PbSnSTe in R3m, (11-20) slab, film thickness 8.8 Å
functional: r2SCAN
ionization energy: 4.73 eV

BaRu2P2 in I4/mmm, (101) surface, 11.4 Å film
functional: PBEsol
workfunction: 4.31 eV

KLiZnS$_2$ in I-4m2, (100) slab, film thickness 7.8 Å
functional: PBEsol+D3(BJ)
remark: doubtful: it includes the strain energy of another functional's geometry
specific surface energy: 0.76 J/m2

ScGe$_2$SbS$_5$ in P3m1, 2D sheet, layer number N = 1
functional: PBEsol0
calculated direct gap E$_g$,dir: 1.610 eV

MnCoAl$_2$, (110) slab, ≈8 Å thick, Al → Ga substitution at the outermost Al sites
functional: PBE
electronic density of states near the Fermi level (within about 0.2 eV): 0.777 states/eV per atom
spin polarization near the Fermi level: -10.96 %
max. atomic spin moment m$_s$: 2.952 μB

ScInSi$_2$O$_7$ in C2, point defect N$_{O}$ (site 3 of 4), 4.76% N substitution
functional: vdW-DF
net spin magnetic moment per cell: 1 μB
max. atomic spin moment m$_s$: 0.763 μB

MoNbTe$_4$ in P-6m2, point defect Al$_{Mo}$, 1 in every 4 substituted
functional: PET-MAD-S 1.6 (machine-learned potential)
remark: doubtful: it includes the strain energy of another functional's geometry
energy of substitution: 1.52 eV

NaCl-type tin selenide, (001) slab, film thickness 8.9 Å
functional: HSE06
calculated direct gap E$_g$,dir: 0.531 eV
observed: bulk SnSe (orthorhombic layered Pmcn, Pnma): smallest direct gap 1.05 eV (300 K, polarised white-light reflection/transmission)

TiO2 in Pnma, (001) surface, 4.5 Å film
functional: PBEsol+U
electron affinity (EA): 3.38 eV
observed: TiO2 (rutile, P42/mnm): electron affinity 4 eV

TiGe$_2$O$_6$ in C2
functional: LDA+U
electron effective mass m*: 0.90 m0

titanium monosilicide in Cmmm, (010) slab, film thickness 8.2 Å
functional: PBEsol
workfunction: 3.65 eV

TaNbW$_2$ in P2/m, neutral point defect Vac$_{Nb}$, 32-atom simulation cell, with respect to the elemental phases
functional: r2SCAN
E$_{form}$: 3.79 eV

Mo$_2$Cr in I4/mmm, (110) slab, film thickness 4.3 Å
functional: WC
remark: doubtful: it includes the strain energy of another functional's geometry
specific surface energy: 2.93 J/m2

α-GeTe in R3m, (11-20) surface, 6.2 Å film
functional: PBE
calculated direct gap E$_g$,dir: 0.681 eV

NbW$_2$MoS$_8$ in P3m1, neutral point defect Mo$_{W}$ (site 1 of 2), 36-atom simulation cell, with respect to the elemental phases
functional: PBE+D3(BJ)
E$_{form}$: -0.18 eV

HfZrC$_2$ in P4/mmm, neutral point defect Vac$_{Zr}$, 32-atom simulation cell, with respect to the elemental phases
functional: PET-OMat-S (machine-learned potential)
E$_{form}$: 8.77 eV

Ta2NbSe2Te4 in Cm, neutral Nb-on-Te antisite (site 2 of 4), 27-atom cell
functional: PBE+D3(BJ)
average nearest-neighbor outward relaxation at the defect site: 0.037 angstrom
maximum displacement of a host atom from its unrelaxed position: 0.231 angstrom

CoNiSi in Pmn2$_1$
functional: PET-OMat-S (machine-learned potential)
E$_{form}$: -0.49 eV/atom

marcasite-type RuSb2 in Pnnm, (010) surface, 13.3 Å film
functional: HSEsol
remark: doubtful: the step to a band edge, which was taken from another method's bands, may not hold here
ionization energy: 5.15 eV

WMoS$_4$ in P-6m2, point defect Cr$_{Mo}$, 1-in-4 doping, with +3% equibiaxial strain parallel to (0001)
functional: PBE+D3(BJ)
remark: doubtful
a-axis lattice constant: 3.245 angstrom
cell length c: 11.94 angstrom
average distance from the dopant site to its 6 nearest neighbors: 2.347 angstrom
relative change in mean atomic volume: -0.401 %

Sc$_2$Ni$_2$Sn in P4/mbm, (100) slab, film thickness 10.7 Å
functional: PBE
specific surface energy: 1.38 J/m2

3C-aluminum nitride, (110) slab, film thickness 4.7 Å
functional: r2SCAN
specific surface energy: 2.64 J/m2

W$_2$Mo$_2$Ge$_3$Si$_5$ in Pm, neutral point defect Si$_{W}$ (next to 4 Ge and 6 Si), 24-atom supercell
functional: PBE
electronic density of states near the Fermi level (within about 0.4 eV): 0.323 states/eV per atom

Y2SSe2 in P-6m2, Br substituting for S, under -1% of biaxial strain in the (0001) plane (on the ordered crystal's own axes), 1 in 7
functional: PBEsol
remark: doubtful: the moment doesn't fit the electron count, so bands are partly filled on this k-mesh
calculated largest eigenvalue gap in the neighborhood of the Fermi level: 0.633 eV
calculated gap between the highest occupied and lowest unoccupied levels: 0.000 eV

NaSbSSe in R3m, (11-20) slab, film thickness 4.1 Å
functional: HSE06@PBE
calculated band gap E$_g$: 2.54 eV

Zn4Se2TeS in I-42m
functional: GLLB-SC
calculated band gap E$_g$: 2.31 eV

Ti$_2$AlC MAX phase, point defect P$_{C}$, 1 in every 8 substituted
functional: AM05
electronic density of states near the Fermi level (within about 0.4 eV): 0.422 states/eV per atom

ZrTiN$_2$ in P-6m2, (11-20) slab, film thickness 9.2 Å
functional: PBE
average nearest-neighbor distance: 2.097 angstrom
film thickness measured between the outermost atomic centers: 7.788 angstrom
minimum nearest-neighbour distance: 1.973 angstrom

TaN in P-62m, neutral Ta vacancy (3-fold site), 36-atom cell, Ta-rich
functional: TPSS
remark: doubtful: it includes the strain energy of another functional's geometry
E$_{form}$: 4.61 eV

2H-MoSe2 in P63/mmc, neutral Mo vacancy, 24-atom cell, Mo-rich
functional: rev-vdW-DF2
remark: doubtful: it includes the strain energy of another functional's geometry
E$_{form}$: 5.02 eV

Ga$_5$As$_4$Bi in Cm, point defect Se$_{As}$ (site 2 of 2), 1 in every 12 substituted
functional: LDA
remark: doubtful: it includes the strain energy of another functional's geometry
energy of substitution: 0.26 eV

α-quartz silica in P3$_1$21
functional: Tersoff (force field)
V/N: 13.7 A^3/atom
observed: volume 13.03 Å³/atom (diffraction)